DFT results

| Compound | Symmetry | System | observed | Functional | Remark | Result |
|---|---|---|---|---|---|---|
| CsCaP | P4/nmm | at 8 GPa | - | DFT (LDA) | doubtful | direction-averaged optical dielectric constant 7.168; polarization-averaged long-wavelength refractive index 2.677 |
| NaAgCdGeSe<sub>4</sub> | I-4 | - | - | r²SCAN+D3(BJ)-ATM | doubtful | direction-averaged optical dielectric constant 6.202; polarization-averaged long-wavelength refractive index 2.490 |
| Th<sub>2</sub>NAsO | P3m1 | +1.5% biaxial strain in the (0001) plane | - | DFT-PBEsol | doubtful | direction-averaged optical dielectric constant 9.835; polarization-averaged long-wavelength refractive index 3.136 |
| BeMg<sub>3</sub>S<sub>3</sub>Se | R3m | - | - | r²SCAN+D3(BJ)-ATM | - | direction-averaged optical dielectric constant 4.172; polarization-averaged long-wavelength refractive index 2.043; linear birefringence (e-ray index minus o-ray index) -0.020 |
| KScTe<sub>2</sub> | P-3m1 | - | - | DFT-PBEsol | doubtful | direction-averaged optical dielectric constant 8.712; polarization-averaged long-wavelength refractive index 2.952 |
| tetragonal K₄Na₄SOSe₂ | I4mm, No. 107 | - | - | DFT-PBEsol | - | direction-averaged optical dielectric constant 3.787; polarization-averaged long-wavelength refractive index 1.946 |
| K<sub>2</sub>Ca<sub>2</sub>BiAs | P4mm | - | - | DFT-PBEsol | doubtful | direction-averaged optical dielectric constant 6.612; polarization-averaged long-wavelength refractive index 2.571 |
| PbN3Cl | P21/m | - | - | SG4 | - | direction-averaged optical dielectric constant 5.281; polarization-averaged long-wavelength refractive index 2.298 |
| ZnCdP<sub>4</sub> | Pc | +1.5% shear strain between [010] and [001] | - | r²SCAN+D4 | - | direction-averaged optical dielectric constant 8.950; polarization-averaged long-wavelength refractive index 2.992 |
| tetragonal BaTiO<sub>3</sub> | - | -0.8% biaxial strain in the (110) plane | unstrained BaTiO3 (P4mm): refractive index = 2.4 (average); unstrained BaTiO3 (tetragonal perovskite, P4mm): electronic permittivity = 5.3 (single crystal, ellipsometry) | DFT (LDA) | - | direction-averaged optical dielectric constant 6.145; polarization-averaged long-wavelength refractive index 2.479 |
| KAgO2 | Cmcm | - | - | r²SCAN+D4 | - | direction-averaged optical dielectric constant 4.010; polarization-averaged long-wavelength refractive index 2.002 |
| LiC<sub>2</sub>S<sub>2</sub> | C2/m | - | - | DFT-PBEsol | doubtful | direction-averaged optical dielectric constant 5.900; polarization-averaged long-wavelength refractive index 2.429 |
| K<sub>2</sub>ScSbTe<sub>3</sub>S | Pm | - | - | r²SCAN+D3(BJ)-ATM | - | direction-averaged optical dielectric constant 8.318; polarization-averaged long-wavelength refractive index 2.884 |
| Al2PBi | I-42d | - | - | DFT-PBEsol | doubtful | direction-averaged optical dielectric constant 12.66; polarization-averaged long-wavelength refractive index 3.559 |
| Al<sub>4</sub>Si<sub>4</sub>AsP<sub>3</sub> | Cm | - | - | DFT-PBEsol | doubtful | direction-averaged optical dielectric constant 10.43; polarization-averaged long-wavelength refractive index 3.229 |
| KRbLi<sub>2</sub>I<sub>4</sub> | Amm2 | - | - | DFT-r2SCAN | - | direction-averaged optical dielectric constant 2.919; polarization-averaged long-wavelength refractive index 1.709 |